Q: What does GGA-PBE give for tetragonal Mn6GeSi in P4/mmm, #123 (on the lattice of Ru6GeSi)?
A: The magnetic moment per atom is 1.89 μB per atom.

In experiments on Ni0.5Pt0.5 (alloy, Fm-3m), the saturation moment per atom is 0.22 μB (average moment per atom).
Q: What does r²SCAN give for orthorhombic PtNi in Pmmn, #59?
A: The magnetic moment per atom is 0.61 μB per atom.

Task: estimate the GGA-PBE result for MnFe2Pt in Pmm2 (-1.5% uniaxial strain along [010]).
Answer: magnetic moment per atom 2.28 μB per atom

Task: estimate the GGA-PBEsol result for tetragonal FeMnCdPb in P4mm, #99 (at 3 GPa).
Answer: magnetic moment per atom 1.46 μB per atom

Task: estimate the GGA-PBE result for orthorhombic PtPd2Ni in Pmm2, #25.
Answer: magnetic moment per atom 0.42 μB per atom

Q: What does GGA-PBE give for tetragonal ZrCrN2 in P4/mmm, #123 (+1.5% biaxial strain in the (001) plane)?
A: The magnetic moment per atom is 0.75 μB per atom.

Q: What does GGA-PBE give for a sheet of CoClI?
A: The magnetic moment per atom is 0.87 μB per atom.

When BiFeO3 (perovskite) is measured, the saturation moment per atom is 0.01 μB (in a saturating field, 5 K, weak ferromagnetism of canted antiferromagnet, epitaxial film, SQUID magnetometry).
Q: What does GGA-PBEsol give for super-tetragonal BFO (remark: not the ground state)?
A: The magnetic moment per atom is 0.94 μB per atom.

Q: What does r²SCAN give for triclinic Li5Fe2Ni3O10 in P-1, #2?
A: The magnetic moment per atom is 0.65 μB per atom.

Q: What does GGA-PBE give for triclinic PbV2P4O14 in P-1, #2 (on the lattice of CdV2P4O14)?
A: The magnetic moment per atom is 0.19 μB per atom.

Q: What does GGA-PBE give for rhombohedral MnMo3 in R-3m, #166?
A: The magnetic moment per atom is 0.00 μB per atom.

In experiments on PtFe3 (Cu3Au (L1_2) type, ordered, Pm-3m), the saturation moment per atom is 2.2 μB (extrapolated to 0 K, magnetization).
Task: estimate the GGA-PBEsol result for rhombohedral PtFe3 in R-3m, #166.
Answer: magnetic moment per atom 2.07 μB per atom